Calculated properties

| crystal | symmetry | case | functional | remark | result | experiment |
|---|---|---|---|---|---|---|
| face-centered cubic Ni | - | - | PBEsol | - | highest magnetic moment on any atom 0.67 Bohr magnetons; spontaneous magnetization 0.71 T; magnitude of the spin polarisation P at the Fermi energy 80 %; energy gain of the FM state over the most stable alternative spin configuration 55 meV per magnetic atom | ordered moment 0.62 μB (for Ni, neutron scattering), saturation magnetisation 0.616 T |
| SnCdCs<sub>2</sub>Te<sub>4</sub> | I-42m | - | AMSET (r²SCAN's bands fitted to HSE06's, with spin-orbit coupling) | - | Fröhlich scattering fraction for electrons in the impurity-free crystal at room temperature 98 %; n-type power factor anisotropy at room temperature (AMSET, best-axis peak over worst-axis value at the same doping) 1.4; maximum n-type power factor along the best axis at room temperature (AMSET) 6.3 μW/(cm K²); AMSET n-type conductivity at room temperature for n = 10¹⁹ cm⁻³ 140 S/cm; electron drift mobility μ computed using AMSET at a carrier density of 10¹⁹ cm⁻³ and 300 K 87 cm²/(V s) | - |
| AgCo4InSe8 | F-43m | - | Boltzmann equation in the hybrid HSE06 | - | proportion of lattice thermal conductivity due to interband phonon tunnelling at room temperature (Boltzmann transport, HSE06) 2.26 %; ratio of maximum to minimum directional lattice thermal conductivity at room temperature from the Boltzmann transport equation with HSE06 1.00; κ<sub>L</sub> along the lowest-κ direction at room temperature (HSE06, BTE) 8.43 W/m·K; mean phonon Γ/ω (HSE06, 300 K) 0.9 %; HSE06 lattice thermal conductivity κ<sub>lat</sub> at room temperature, averaged over x, y and z 8.43 W/m·K | - |
| Pd<sub>4</sub>YLa | Cmcm | - | r2SCAN | - | density ρ 8.91 g/cc; energy above the lowest-energy combination of other phases 32 meV/atom; cohesion energy 4.93 eV atom⁻¹; N(E<sub>F</sub>) 0.28 per eV per atom | - |
| SnCdAg<sub>2</sub>Te<sub>4</sub> | I-42m | - | r2SCAN | - | lattice contribution to the thermal conductivity along a at room temperature (Boltzmann transport, r2SCAN functional) 1.34 W/m·K; κ<sub>lat</sub>,b (300 K, BTE, r2SCAN) 1.34 W/m·K; c-axis lattice thermal conductivity at room temperature from the Boltzmann transport equation with r2SCAN 1.16 W/m·K; phonon mean free path at 50% cumulative lattice thermal conductivity at room temperature (BTE, r2SCAN) 52.3 nm; isotope-pure κ<sub>ph</sub> at room temperature, averaged over directions (BTE, r2SCAN) 1.28 W/m·K; 4-phonon to total scattering rate ratio for heat-carrying modes (phonon BTE, r2SCAN, 300 K) 33.2 % | - |
| Mn2PrGe2 | I4/mmm, tetragonal | - | r2SCAN | 4f moments left out | highest magnetic moment on any atom 3.67 Bohr magnetons; spontaneous magnetization 0.00 T; magnitude of the spin polarisation P at the Fermi energy 0.00 %; energy gain of the FM state over the most stable alternative spin configuration -81 meV per magnetic atom | ordered moment 2.8 μB (for Mn, 2 K, neutron diffraction), saturation moment per atom 0.78 μB (ThCr2Si2 type, powder, 4.2 K, at 20 kOe, Faraday method) |
| ilmenite-type NbNaO<sub>3</sub> | R-3 | - | optB86b-vdW | - | density ρ 4.23 g/cc; energy above the lowest-energy combination of other phases -46 meV/atom | NbNaO3 (orthorhombic, Pbcm): density 4.55 g/cm³ |
| IrMg<sub>2</sub>CuO<sub>6</sub> | R3 | - | r2SCAN | - | density ρ 6.46 g/cc; energy above the lowest-energy combination of other phases 67 meV/atom; cohesion energy 4.73 eV atom⁻¹ | - |
| AgGa3As2Se2 | P-4m2 | - | r2SCAN | - | density ρ 5.44 g/cc; energy above the lowest-energy combination of other phases 16 meV/atom; cohesion energy 3.25 eV atom⁻¹ | - |
| Si<sub>2</sub>BP | I-42d | - | r2SCAN | - | density ρ 2.67 g/cc; energy above the lowest-energy combination of other phases 38 meV/atom; cohesion energy 4.93 eV atom⁻¹ | - |
| W<sub>2</sub>ZnLa<sub>2</sub>Ba<sub>2</sub>O<sub>12</sub> | R-3 | - | r2SCAN | - | volume 13.5 A^3/atom | - |
| Bi<sub>8</sub>Pt<sub>3</sub>Rh | P2/m | - | r²SCAN+rVV10 | - | total magnetic moment per atom 0.00 μB per atom | - |
| La3SiSb | Cmmm | - | r²SCAN+rVV10 | - | density ρ 6.12 g/cc; energy above the lowest-energy combination of other phases 36 meV/atom; cohesion energy 5.04 eV atom⁻¹; N(E<sub>F</sub>) 0.45 per eV per atom | - |
| Y2CTe | P63/mmc | (21-30) surface | r2SCAN | - | E<sub>surf</sub> 0.90 J/m2 | - |
| Ta2Ni3S8 | Pbam | - | r2SCAN | - | volume 18.9 A^3/atom | volume 18.10 Å³/atom (diffraction) |
| rock-salt TiC | Fm-3m | - | phonons alone in PBEsol, at 300 K | - | electronic mean free path ℓ at room temperature 22.2 nm | - |